Computed values

| crystal | space group | system | method | remark | result | experiment |
|---|---|---|---|---|---|---|
| MnAg2K3F9 | P4/mmm, tetragonal | - | PBE+U | - | formation energy -2.45 eV/atom | - |
| P-gold(I) bromide | - | - | PBE0 | - | theoretical band gap 2.91 eV | - |
| NaAsS2 | R-3m, rhombohedral | at 4.5 GPa | revPBE | - | theoretical band gap 1.27 eV | NaAsS2 (P21/c) at ambient pressure: band gap 2.23 eV |
| scandium niobate | P-4m2, tetragonal | - | DFT (PBEsol) | - | lattice constant a 3.482 Å; lattice constant c 5.159 Å; density 5.360 g/cm³; mean distance to the nearest neighbour 2.006 Å; shortest distance from O to its first shell of neighbours 1.968 Å; longest distance from O to its first shell of neighbours 2.044 Å | - |
| HfTi3O8 | Cm | +2.4% biaxial strain in the (001) plane | DFT (PBEsol) | - | lattice constant a 12.79 Å; lattice constant b 3.927 Å; lattice constant c 8.762 Å; density 4.869 g/cm³; mean distance to the nearest neighbour 1.870 Å; shortest distance from O to its first shell of neighbours 1.744 Å | - |
| Al6Re | Cmcm, orthorhombic | - | DFT-LDA | - | density of states within about 0.4 eV of the Fermi level 0.242 states/eV per atom | - |
| ZrTaC2 | P4/mmm | - | r2SCAN meta-GGA | - | volume 12.0 Å³/atom | - |
| HgCdSeTe | Pmm2 | - | SevenNet-l3i5 (machine-learned potential) | - | lowest optical phonon at the zone centre (negative if imaginary) 22.68 cm⁻¹ | - |
| Ca2Br3Cl | Pm | - | r2SCAN meta-GGA | - | volume 31.8 Å³/atom | - |
| PdPtSi2 | Pmn2_1, orthorhombic | -4.5% uniaxial strain along [100] | DFT-LDA | - | density of states within about 0.2 eV of the Fermi level 0.284 states/eV per atom | - |
| NiPtFePd | Pmmm, orthorhombic | - | DFT (PBE) | - | density 12.65 g/cm³; mean distance to the nearest neighbour 2.659 Å; lattice constant a 3.663 Å; lattice constant b 3.855 Å; lattice constant c 3.868 Å; mean distance from the Pd site to its 12 nearest neighbours 2.684 Å | - |
| GaScO3 | R3c, rhombohedral | at 10 GPa | DFT (PBE) | - | lattice constant a 5.147 Å; lattice constant c 13.57 Å; density 5.206 g/cm³; mean distance to the nearest neighbour 1.948 Å; shortest distance from Sc to its first shell of neighbours 2.039 Å; longest distance from Sc to its first shell of neighbours 2.165 Å | - |
| CuCaSe2 | P4/mmm, tetragonal | - | revPBE | - | density of states within about 0.2 eV of the Fermi level 0.314 states/eV per atom; mean Fermi velocity 6.755 10⁵ m/s | - |
| CoCuAl | Pm | at 7.5 GPa | DFT (PBE) | - | magnetic moment 0.16 μB/atom | - |
| δ′-niobium nitride | P6_3/mmc, hexagonal | - | DFT (PBE) | - | density of states within about 0.2 eV of the Fermi level 0.199 states/eV per atom; mean Fermi velocity 4.698 10⁵ m/s | - |
| cobalt monosilicide | P6_3/mmc, hexagonal | - | DFT (PBE) | doubtful: it includes the strain energy of another functional's geometry | energy relative to the Pmmn structure 503.0 meV/atom | - |
| Mo3ReS8 | Imm2, orthorhombic | - | r2SCAN+rVV10 | - | volume 18.0 Å³/atom | - |
| α-gallium oxide | R-3c, rhombohedral | - | DFT (PBE) | - | lattice constant a 5.055 Å; lattice constant c 13.62 Å; density 6.197 g/cm³; mean distance to the nearest neighbour 1.951 Å; shortest distance from Ga to its first shell of neighbours 1.951 Å; longest distance from Ga to its first shell of neighbours 2.104 Å | a = 4.979, c = 13.429 Å (α (corundum type), 297 K, X-ray diffraction), density 6.44 g/cm³ (alpha) |
| SnCuF6 | R-3, rhombohedral | -2% uniaxial strain along [0001] | DFT (PBEsol) | - | density of states within about 0.2 eV of the Fermi level 0.504 states/eV per atom; spin polarisation near the Fermi level -100 %; largest spin moment on one atom 0.769 μB; energy relative to the unstrained cell 0.505 meV/atom; uniaxial stress, positive in tension -1.013 GPa | - |
| ordered Si0.5Ge0.25Sn0.25 | Pmm2, orthorhombic | +1.5% shear strain between [100] and [001] | GFN1-xTB (tight binding) | - | lowest optical phonon at the zone centre (negative if imaginary) 57.29 cm⁻¹ | - |
| Nb5Ta | P2/m, monoclinic | on the lattice of TaW5 | DFT (PBE) | - | theoretical band gap 0.00 eV | - |
| Ti2HfSiO8 | Pm, monoclinic | - | HSE06 hybrid DFT | - | theoretical band gap 3.34 eV | - |
| germanium difluoride | Pnma, orthorhombic | - | PET-OMAD-S (machine-learned potential) | - | lowest optical phonon at the zone centre (negative if imaginary) -84.16 cm⁻¹ | - |
| aluminum tantalate | I4_1md, tetragonal | -1.5% biaxial strain in the (001) plane | DFT (PBE) | - | volume 10.4 Å³/atom | unstrained AlTaO4 (C2/m): volume 11.73 Å³/atom (diffraction) |